- Ti₄O₇ [P1̄, triclinic]: optB88-vdW calculated VBM–CBM gap 0.00 eV [observed: Ti4O7 (phase not stated): optical gap = 0.25 eV (low-temperature phase, approximate, optical absorption onset)]
- Al₃SrLiN₄ [P1̄, triclinic], r²SCAN-relaxed geometry: LC-ωPBE calculated VBM–CBM gap 9.23 eV [observed: optical gap = 4.7 eV]
- KZn₄B₃O₉ [P2/c, monoclinic], r²SCAN-relaxed geometry: G₀W₀@r²SCAN calculated VBM–CBM gap 5.93 eV
- VOCl [Pmmn]: PBE0 calculated VBM–CBM gap 3.83 eV [observed: band gap = 2.0 eV (bulk)]
- CuCdSe₂O₆ [P2₁/c, monoclinic]: HSE06 calculated VBM–CBM gap 4.00 eV
- Li(H2SeO3)(HSeO3) [Pc], on the r2SCAN structure: G₀W₀@PBE calculated VBM–CBM gap 7.01 eV [observed: optical gap = 4.9 eV (single crystal, 298 K, approximate value, optical absorption edge)]
- PbCsI₂Br [Pnma, orthorhombic], r2SCAN+rVV10 optimized structure: DD-r²SCANH with spin-orbit coupling calculated VBM–CBM gap 1.94 eV
- Ga₃Pr₃Ge₂O₁₀S₃ [P6̄2c, hexagonal]: AM05 (remark: 4f levels left out) calculated VBM–CBM gap 3.18 eV
- dwornikite (NiSO₄·H₂O): r²SCAN0 calculated VBM–CBM gap 7.62 eV
- InBiBa₂Se₅ [Cmc2₁, orthorhombic]: HSE06+D3 calculated VBM–CBM gap 1.80 eV [observed: optical gap = 1.4 eV (powder, 298 K, diffuse reflectance)]
- TiBa₂Ge₂O₈ [Cmm2, orthorhombic]: HSEsol calculated VBM–CBM gap 5.61 eV
- rock salt CaTe: HSE06+D3 calculated VBM–CBM gap 2.13 eV [observed: optical gap = 4.1 eV]
- rock salt KBr [Fm3̄m, cubic]: BLYP calculated VBM–CBM gap 4.18 eV [observed: band gap = 7.4 eV (rock salt, mostly low-temperature values)]
- Mo₂FeRbO₈ [P3̄m1, trigonal]: rVV10 calculated VBM–CBM gap 1.03 eV
- Pb2(VO)3(SeO3)5 [Pnma], on the r2SCAN+U structure: HSE06 calculated VBM–CBM gap 3.91 eV [observed: Pb2(VO)3(SeO3)5 (orthorhombic): band gap = 3.14 eV]
- K4Nb6O17 [Pna21]: B3LYP calculated VBM–CBM gap 4.60 eV [observed: band gap = 3.3 eV (approximate value)]